Computed values

When CoNi3Si8 [Pmmm] is calculated with GFN1-xTB (tight binding), the volume is 14.5 Å³/atom.

We ran PBE+D3(BJ) on 1T-HfSe2 [P-3m1] (+1.5% biaxial strain in the (0001) plane) (remark: without LO-TO splitting) and found that its top optical phonon is 211 cm-1.

We ran LDA on TiO2 [P6422] (-1% biaxial strain in the (0001) plane) and found that its volume is 19.0 Å³/atom. When unstrained TiO2 (P42/mnm) is measured, the volume is 10.41 Å³/atom (diffraction).

When cubic germanium nitride [I-43d, no. 220] is calculated with HSE06@PBE, the theoretical band gap is 3.32 eV.

We ran r2SCAN on tetragonal Hf$_{3}$NbO$_{8}$ [P-4m2, no. 115] (+2% biaxial strain in the (001) plane, other dimensions held) (remark: doubtful: the average over energy may be far from the value at the Fermi level itself, and can even change the other way) and found that its density of states within about 0.4 eV of the Fermi level is 0.252 states/eV per atom.

When monoclinic InZnSiN$_{3}$ [Cc, no. 9] (+1.2% biaxial strain in the (001) plane) is calculated with GW (G0W0 from PBE), the theoretical band gap is 2.57 eV.

We ran PBEsol on hexagonal Ag$_{4}$In [P-6m2, no. 187] (+2.4% biaxial strain in the (0001) plane) and found that its volume is 18.4 Å³/atom.

When tetragonal In$_{4}$Ga$_{3}$AlN$_{8}$ [P-4, no. 81] is calculated with MACE-MPA-0 (machine-learned potential), the shear modulus (Hill average) is 63.25 GPa, the Young's modulus (Hill average) is 163.7 GPa, the elastic constant C11 is 185.2 GPa, the elastic constant C12 is 105.3 GPa, the elastic constant C13 is 110.0 GPa and the elastic constant C33 is 173.3 GPa.